Simulation summary

* Cu2CdSnSe4 (Pmm2), +1.5% shear strain between [001] and [010]: r2SCAN average nearest-neighbor distance 2.453 Å, shortest Se–X distance (X in the first shell) 2.391 Å, largest Se–ligand distance in the first coordination shell 2.719 Å
* W2Co3Al3 (P4mm), on the lattice of Ti2Co3Al3: r2SCAN near-Fermi-level density of states (DOS, window half-width ≈ 0.2 eV) 0.768 states/eV per atom
* monoclinic Al₈PAs₃Sb₄ (C2, no. 5), -0.75% [010] uniaxial strain: HSE06@PBE computed smallest valence-to-conduction band gap at the same k-point 1.742 eV
* tetragonal SrRhIrGe₂ (I-4m2, no. 119), biaxially strained by +1.5% in the (110) plane: N12 near-Fermi-level density of states (DOS, window half-width ≈ 0.2 eV) 0.304 states/eV per atom, E_strained − E_unstrained 5.186 meV/atom, mean in-plane normal stress in the tension-positive convention 3.160 GPa
* monoclinic Y₂Mn₂Ga₂C (C2/m, no. 12): r2SCAN near-Fermi-level density of states (DOS, window half-width ≈ 0.2 eV) 0.549 states/eV per atom, spin polarization around the Fermi energy 17.03 %, largest single-site spin moment (m_max) 3.164 μB
* monoclinic Y₄SnGeSe₂ (P2/m, no. 10): LDA V/N 24.2 Å^3/atom
* MoRu2Ni (P4/mmm): OFR2 computed Eg 0.00 eV
* orthorhombic InGaS₃ (Cmc2₁, no. 36), +0.5% [001] uniaxial strain: LDA computed smallest valence-to-conduction band gap at the same k-point 1.670 eV; vs experimental value: unstrained InGaS3 (P61): band gap 2.73 eV (imaging spectroscopic ellipsometry)
* Ga2Al3BAs6 (Cm), +2.4% biaxial strain in the (010) plane: PET-OMAD-S (machine-learned potential) E_strained − E_unstrained 11.47 meV/atom, mean in-plane normal stress in the tension-positive convention 3.535 GPa
* monoclinic Zr₂PdNiSi₄ (Pm, no. 6): LDA near-Fermi-level density of states (DOS, window half-width ≈ 0.2 eV) 0.560 states/eV per atom
* monoclinic Ag₂HgSnS₃Se (Pc, no. 7): LDA (remark: doubtful: it includes the strain energy of another functional's geometry) configurational energy (Cm ordering taken as zero) 65.75 meV/atom
* zincblende gallium antimonide (F-43m, no. 216), biaxially strained by -0.8% in the (001) plane: PET-OMAD-S (machine-learned potential) V/N 28.3 Å^3/atom